Computed values

DFT (PBEsol) gives WMoN (I4̄m2) an E_form of -0.34 eV per atom.
HSE06 hybrid DFT predicts that a 2D sheet of VReS₄ (+1% in-plane biaxial strain) has an E_vac − E_CBM of 4.59 eV.
MS2 predicts that ordered Zr₀.₂₅Ti₀.₇₅O₂ (P4̄m2) (-1.5% uniaxial strain parallel to [110]) has a computed E_g^dir of 2.658 eV.
DFT-LDA predicts that ZnCdHg₂S₂Te₂ (P3m1) (under biaxial strain of +2% in the (0001) plane, other dimensions fixed) has a strain energy per atom of 7.691 meV per atom and a mean in-plane stress σ_∥ (positive = tensile) of 2.267 GPa.
DFT (PBEsol) gives LuScAl₂O₆ (P2₁/c) a lattice constant a of 5.158 Å, a cell parameter along the b axis of 5.173 Å, a lattice constant c of 9.652 Å, a ρ of 5.576 g/cc, an average distance from each atom to its closest neighbor of 1.848 Å and an angle β between the conventional lattice vectors a and c of 121.2 °.
rigid-ion Morse (force field) gives MgZn₂O₃ (P3m1) (under biaxial strain of -3% in the (0001) plane, other dimensions fixed) (remark: without LO-TO splitting) an ω_max(Γ) of 759 cm-1.
r2SCAN meta-GGA gives Cd₃SSe₂ (P3m1) a computed bandgap of 1.10 eV.
DFT (PBE) gives ScAlO3 (R32) (-1.2% uniaxial strain along [0001]) a strain energy per atom of 1.266 meV per atom and a uniaxial stress (tension positive) of -3.083 GPa.
r2SCAN meta-GGA predicts that CaSnMoO6 (P312) has an effective mass of electrons of 0.87 m_e.
DFT (PBE) predicts that IrCoNi₂Si₄ (Pm) (under biaxial strain of +3% in the (001) plane, other dimensions fixed) has a computed bandgap of 0.00 eV.
PET-OMAD-S (machine-learned potential) predicts that rhombohedral germanium monotelluride has a bulk modulus of 40 GPa. When it is measured, the bulk modulus is 38.7 GPa (rhombohedral, ceramic, 300 K, derived from ultrasonic sound velocities).
r²SCAN+D3(BJ) gives ordered In₀.₂₅Ga₀.₇₅S (P3m1) (remark: doubtful) an effective mass of electrons of 0.53 m_e.